Task: estimate the PBE result for a 2D sheet of stannic sulfide (+4% in-plane biaxial strain).
Answer: hole mass (harmonic mean over directions) 1.890 m_e, energy relative to the unstrained cell 30.84 meV/atom and mean in-plane stress, positive in tension 2.890 N/m

Q: What does PBEsol+D3 give for In3GaTeSe3 (space group Pm, No. 6) (ε_biax = -1.5% in the (001) plane)?
A: The hole mass (harmonic mean over directions) is 0.185 m_e.

Q: What does r2SCAN give for Ag6AsPS6 (space group R3, No. 146) ([0001] axis strained uniaxially by +1.2%)?
A: The hole mass (harmonic mean over directions) is 0.573 m_e.

Q: What does PBEsol give for YScAlN3 (space group Imm2, No. 44)?
A: The hole mass (harmonic mean over directions) is 0.412 m_e.

Q: What does vdW-DF-C09 give for PbSnSSe (space group Amm2, No. 38) ([100] axis strained uniaxially by +1.6%)?
A: The hole mass (harmonic mean over directions) is 0.127 m_e, the energy relative to the unstrained cell is 1.123 meV/atom and the uniaxial stress, positive in tension is 0.834 GPa.

Q: What does PBE give for defect chalcopyrite ZnGa2S4 (space group I-4) (-1% biaxial strain in the (001) plane)?
A: The hole mass (harmonic mean over directions) is 0.455 m_e, the energy relative to the unstrained cell is 1.023 meV/atom and the mean in-plane stress, positive in tension is -0.695 GPa.

Task: estimate the PBEsol result for ZnInPS (space group R3m).
Answer: hole mass (harmonic mean over directions) 0.205 m_e, shear modulus (Hill average) 31.33 GPa, Young's modulus (Hill average) 81.52 GPa, elastic constant C11 116.5 GPa and elastic constant C12 46.36 GPa

Task: estimate the LDA result for Lu2GaScO6 (space group P-6m2, No. 187).
Answer: hole mass (harmonic mean over directions) 1.404 m_e

Task: estimate the PBE result for NaMnAs (space group P4/nmm, No. 129) (ε_biax = -2.4% in the (110) plane) (remark: doubtful: the gap is so narrow that the bands may be inverted).
Answer: hole mass (harmonic mean over directions) 0.399 m_e

Task: estimate the PBE result for aluminum orthotantalate (space group Cmc21, No. 36) (5 GPa) (remark: doubtful).
Answer: hole mass (harmonic mean over directions) 1.168 m_e

Task: estimate the PBE result for scandium(III) oxide (space group Ia-3, No. 206) (same cell size and shape as In2O3) (remark: doubtful).
Answer: hole mass (harmonic mean over directions) 1.478 m_e

Q: What does PBE give for cubic barium zirconium oxide (space group Pm-3m, No. 221) ([110] axis strained uniaxially by -0.8%) (remark: doubtful)?
A: The hole mass (harmonic mean over directions) is 1.249 m_e.

Task: estimate the GLLB-SC result for YInGa4Al2N8 (space group Pm).
Answer: hole mass (harmonic mean over directions) 0.886 m_e

Measurements on CsPbBr3 (Pnma) find a hole mass of 0.24 m_e (single crystal, angle-resolved photoelectron spectroscopy).
Task: estimate the PBEsol+D3(BJ) result for cubic caesium lead bromide.
Answer: hole mass (harmonic mean over directions) 0.146 m_e

Q: What does PBE give for Zn2SnGeO6 (space group R3)?
A: The hole mass (harmonic mean over directions) is 2.672 m_e.

Task: estimate the PBE result for Ga2AlInS6 (space group Cm, No. 8) (remark: doubtful).
Answer: hole mass (harmonic mean over directions) 1.068 m_e

Q: What does PBE give for HfTi3O8 (space group C2/m)?
A: The hole mass (harmonic mean over directions) is 2.857 m_e.

Q: What does PBEsol give for Ca5Cl2Br8 (space group P4/n) (remark: doubtful)?
A: The hole mass (harmonic mean over directions) is 4.523 m_e.

Q: What does PBEsol give for Pb3Ge3WO12 (space group R3) (+2% biaxial strain in the (0001) plane) (remark: doubtful)?
A: The hole mass (harmonic mean over directions) is 3.807 m_e.

Task: estimate the PBEsol result for Na2PtO6 (space group R-3, No. 148) (1.5 GPa) (remark: doubtful).
Answer: hole mass (harmonic mean over directions) 2.392 m_e

Task: estimate the LDA result for Mg2SnGeO6 (space group R3, No. 146) (remark: doubtful).
Answer: hole mass (harmonic mean over directions) 1.826 m_e

Q: What does r2SCAN give for AlInN2 (space group Cm, No. 8) (ε_biax = +0.75% in the (001) plane)?
A: The hole mass (harmonic mean over directions) is 0.452 m_e.

Q: What does r²SCAN+D3(BJ) give for demicheleite-(Br) (bismuth thiobromide) ([010] axis strained uniaxially by +2.4%)?
A: The hole mass (harmonic mean over directions) is 1.119 m_e, the energy relative to the unstrained cell is 2.394 meV/atom and the uniaxial stress, positive in tension is 1.176 GPa.

Q: What does r2SCAN give for SnTi2O6 (space group C222, No. 21) (remark: doubtful)?
A: The hole mass (harmonic mean over directions) is 2.801 m_e.

Q: What does PBEsol give for SrAl2ZrO6 (space group I-42m, No. 121)?
A: The hole mass (harmonic mean over directions) is 0.969 m_e.

Q: What does PBE give for ZnSnO3 (space group C2/m) (remark: doubtful)?
A: The hole mass (harmonic mean over directions) is 2.870 m_e.

Task: estimate the PBE result for Al6PAs3Sb2 (space group P3m1, No. 156).
Answer: hole mass (harmonic mean over directions) 0.263 m_e

Task: estimate the PBE result for NaLiTaNbO6 (space group C2, No. 5) ([001] axis strained uniaxially by -1.5%).
Answer: hole mass (harmonic mean over directions) 1.957 m_e, energy relative to the unstrained cell 1.138 meV/atom and uniaxial stress, positive in tension -1.487 GPa

Q: What does PBE+D3(BJ) give for TiSnS4 (space group P3m1, No. 156) (1.5 GPa) (remark: doubtful: the gap is so narrow that the bands may be inverted)?
A: The hole mass (harmonic mean over directions) is 0.608 m_e.

Task: estimate the PBEsol result for Mg2SSe (space group P4/mmm, No. 123) ([110] axis strained uniaxially by -1.5%).
Answer: hole mass (harmonic mean over directions) 0.404 m_e, energy relative to the unstrained cell 1.747 meV/atom and uniaxial stress, positive in tension -2.004 GPa

Q: What does PBEsol give for YSc2GaN4 (space group I4/mmm, No. 139)?
A: The hole mass (harmonic mean over directions) is 0.422 m_e, the shear modulus (Hill average) is 122.3 GPa, the Young's modulus (Hill average) is 303.4 GPa, the elastic constant C11 is 332.1 GPa and the elastic constant C12 is 88.89 GPa.

Task: estimate the r2SCAN result for SrCaSn2O6 (space group P4/mmm, No. 123) (remark: doubtful).
Answer: hole mass (harmonic mean over directions) 1.046 m_e